Computed values

compound, space group, system, theory, remark, result, measured
daubréelite (FeCr2S4), -, -, LAK, -, cell volume per atom 18.6 Å3/atom, volume 17.85 Å³/atom (diffraction)
Tl6SI4, P4/mnc, -, optB88-vdW, -, cell volume per atom 37.9 Å3/atom, "volume 36.69 Å³/atom (293 K, diffraction)"
Pd(IO3)2, Pbca, -, revPBE, it relaxed far from the starting structure, cell volume per atom 20.7 Å3/atom, "volume 14.76 Å³/atom (293 K, diffraction)"
Gd(NO3)(OH)2, P2_1, -, r²SCAN+D3, -, calculated band-gap energy 4.14 eV, -
orthorhombic Cr7C3, -, -, BEEF-vdW, -, calculated band-gap energy 0.00 eV, "Cr7C3 (phase not stated): band gap 0 eV (metallic, no gap)"
NaSmP2S6, P2_1/c, -, vdW-DF-cx, -, cell parameter a 11.514 Å; lattice parameter b 7.299 Å; lattice parameter c 10.990 Å; β 111.52 degrees, -
Zn2In2S5, R3m, on the r2SCAN+rVV10 structure, B3LYP, -, calculated band-gap energy 1.11 eV, "band gap 2.62 eV (IIIa, 300 K, direct, E perpendicular to c, reflection)"
wurtz-stannite Li2CdGeS4, -, -, PBE0, -, calculated direct gap Eg^dir 4.16 eV, band gap 3.15 eV
rock salt BaO, Fm-3m, -, BEEF-vdW, -, incompressibility 66 GPa, "bulk modulus 66.2 GPa (halite, isothermal)"
rhombohedral BiFeO3, -, -, BEEF-vdW, -, shear modulus (isotropic average) 26.6 GPa; isotropic Young's modulus 72.6 GPa; polycrystalline Poisson's ratio ν 0.362; elastic modulus C11 188 GPa; elastic modulus C12 102 GPa; elastic modulus C13 35.3 GPa, "C11 215 GPa (by acoustic pump-probe spectroscopy, on a single crystal)"
fluorite EuF2, -, -, DFT (PBEsol), without LO-TO splitting, highest optical phonon frequency at Γ 281 1/cm, -
cubic SrF2, -, on the r2SCAN structure, r²SCAN0, -, calculated band-gap energy 10.15 eV, -
PrPt, Pnma, -, LAK, -, cell parameter a 7.529 Å; lattice parameter b 4.720 Å; lattice parameter c 5.845 Å, -
zinc blende ZnTe, -, on the r2SCAN+rVV10 structure, G₀W₀@HSE06, -, calculated band-gap energy 2.82 eV, "band gap 2.25 eV (cubic, 300 K)"
Mn3Al2Si3O12, Ia-3d, -, hybrid DFT (HSE06), -, incompressibility 176 GPa, "bulk modulus 171.8 GPa (spessartine, powder, static compression XRD)"
Pb2MnO4, P-42_1c, -, LAK, -, formation enthalpy -1.67 eV/atom, -